A (11-20)-oriented surface of AlGaAsSb (R3m, rhombohedral) (6.3 Å thick film) was studied in HSE06@PBE, where its electron affinity χ equals 4.6 eV.

A (110)-oriented surface of Sn2F3I (Cmcm, orthorhombic) (4.1 Å thick film) was studied in DFT (PBEsol), where its electron affinity χ equals 2.9 eV.

A (100)-oriented surface of MgPbO2 (P4/nmm, tetragonal) (9.6 Å thick film) was studied in PBE+D3, where its electron affinity χ equals 3.4 eV.

A (10-10)-oriented surface of AlN (aluminum nitride) (8.1 Å thick film) was studied in PBEsol+D3(BJ), where its electron affinity χ equals 3.1 eV. In the lab, AlN (wurtzite, P63mc) shows an electron affinity of 1.9 eV (298 K).

Within rev-vdW-DF2, a two-dimensional crystal of BiSb3Se4Te2 is found to have an electron affinity χ of 4.9 eV.

Within r²SCAN+rVV10, a (010)-oriented surface of MgSiP2 (magnesium silicon phosphide) (Pna21, orthorhombic) (8.1 Å thick film) is found to have an electron affinity χ of 4.0 eV.

Within TPSS, a (10-10)-oriented surface of wurtzite indium arsenide (15.1 Å thick film) is found to have an electron affinity χ of 4.4 eV. In experiments on InAs (F-43m), the electron affinity is 4.9 eV.

Within HSE06+D3(BJ), a (10-10)-oriented surface of wurtzite indium antimonide (P63mc, hexagonal) (12.0 Å thick film) is found to have an electron affinity χ of 3.7 eV. Experiment gives InSb (cubic, F-43m) an electron affinity of 4.59 eV.

Within DFT (PBE), a (11-20)-oriented surface of In2PSb (R3m, rhombohedral) (4.4 Å thick film) is found to have an electron affinity χ of 3.6 eV.

Within DFT-LDA, a (0001)-oriented surface of ilmenite lithium niobate (4.6 Å thick film) is found to have an electron affinity χ of 2.8 eV. As measured, LiNbO3 (R3c) has an electron affinity of 1.5 eV.

Within DFT (PBEsol), a (11-20)-oriented surface of In3AsSb2 (P3m1, trigonal) (9.0 Å thick film) is found to have an electron affinity χ of 4.0 eV.

A (001)-oriented surface of perovskite lanthanum scandate (5.6 Å thick film) was studied in DFT (PBEsol), where its electron affinity χ equals 2.1 eV.

The (11-20) surface of MgHgS2 (R3m) (6.2 Å film) was studied in DFT (PBE), where its electron affinity χ equals 4.1 eV.

The (11-20) surface of InAl2Sb3 (P3m1) (6.7 Å film) was studied in r2SCAN meta-GGA, where its electron affinity χ equals 4.7 eV.

Within PBE0@PBE, a (110)-oriented surface of thortveitite-type lutetium pyrosilicate (15.9 Å thick film) is found to have an electron affinity χ of 1.8 eV.

Within DFT (PBE), a (010)-oriented surface of GaInAs2 (Cm, monoclinic) (4.1 Å thick film) is found to have an electron affinity χ of 3.4 eV.

Within DFT (PBE), the (11-20) surface of CdHgZn2S4 (P3m1) (8.0 Å film) is found to have an electron affinity χ of 4.3 eV.

Within DFT-LDA, a two-dimensional crystal of Sb3GaSe4Te2 (Cm, monoclinic) (N = 2 layers) (remark: doubtful) is found to have an electron affinity χ of 5.0 eV.

A two-dimensional crystal of MoW2S3Se3 was studied in DFT-LDA (remark: doubtful), where its electron affinity χ equals 3.8 eV.

A (0001)-oriented surface of AlCoO3 (R-3, rhombohedral) (17.1 Å thick film) was studied in TPSS, where its electron affinity χ equals 5.2 eV.

A two-dimensional crystal of MoWS2Se2 was studied in DFT (PBE) (remark: doubtful), where its electron affinity χ equals 4.3 eV.

Within HSE06 hybrid DFT, the (110) surface of ScInN2 (P4/mmm) (9.2 Å film) is found to have an electron affinity χ of 3.4 eV.

A (010)-oriented surface of K3Rb2Cl5 (C2/m, monoclinic) (8.0 Å thick film) was studied in PBE0@PBE, where its electron affinity χ equals 0.7 eV.

A two-dimensional crystal of β-gallium selenide (N = 2 layers) was studied in r2SCAN meta-GGA, where its electron affinity χ equals 3.6 eV. Measurements on GaSe (phase not stated) find an electron affinity of 3.35 eV.